Calculated properties

Task: estimate the PET-OMAD-S (machine-learned potential) result for MoWO6 [Fm-3m] (1 + 1 superlattice).
Answer: compression modulus 224 GPa

Task: estimate the PBE result for hexagonal CoFe [P-6m2, hexagonal] (remark: doubtful).
Answer: maximum atom-resolved spin moment 0.475 μB
Experiment gives CoFe (Pm-3m) an ordered moment of 2.9 μB (for Fe).

Q: What does PBE+D3 give for trigonal ZnPbHg2S2Te2 [P3m1, trigonal] (1/1 SL) (remark: doubtful: it includes the strain energy of another functional's geometry)?
A: The ΔE_f is -0.3 eV per atom.

Q: What does PBEsol give for hexagonal LaAg2 [P6/mmm, hexagonal]?
A: The ΔE_f is -0.3 eV per atom.

Q: What does PBE give for monoclinic HfWO4 [P2_1, monoclinic]?
A: The V/N is 11 A^3/atom.

Q: What does PBEsol give for Pt [Fm-3m]?
A: The theoretical energy gap is 0.0 eV.
When it is measured, the band gap is 0 eV (a metal, no gap).

Task: estimate the PET-OMat-S+D3(BJ) (machine-learned potential) result for cubic CaH2 (calcium dihydride) [Fm-3m, cubic].
Answer: V/N 13 A^3/atom
When CaH2 (Pnma) is measured, the volume is 12.25 Å³/atom (150 K, diffraction).

Task: estimate the PBE+D3 result for a 2D form of SnTe2 (tin ditelluride) (bilayer, 180° twist, Te on top of Sn) (remark: doubtful).
Answer: E_vac − E_F 4.7 eV

Q: What does SevenNet-l3i5 (machine-learned potential) give for tetragonal CeCu2SiGe [I4mm, tetragonal]?
A: The V/N is 17 A^3/atom.

Task: estimate the PBE+D3 result for tetragonal ordered Al0.5Ga0.5P [P-4m2, tetragonal] (4/4 SL).
Answer: directionally averaged hole effective mass (harmonic mean) 0.310 m_0

Task: estimate the r2SCAN result for hexagonal BaAuBi [P6_3/mmc, hexagonal].
Answer: C44 20.87 GPa, ν_VRH 0.267, longitudinal acoustic velocity (polycrystalline average) 2.894 km s⁻¹, v_t (polycrystal) 1.631 km s⁻¹ and Debye characteristic temperature from elastic data 168.3 K

Task: estimate the PBE result for monoclinic PdPtGeSi [Pm, monoclinic] (1/1 SL) (remark: doubtful: it includes the strain energy of another functional's geometry).
Answer: ΔE_f -0.5 eV per atom